Formula  Space group  System  Method  Theoretical smallest direct gap [eV]  measured
GaAlO3  Cm  +1.5% biaxial strain in the (100) plane  WC  3.205  GaAlO3 (alloy, R-3c): band gap 6.45 eV (film, XPS energy-loss onset)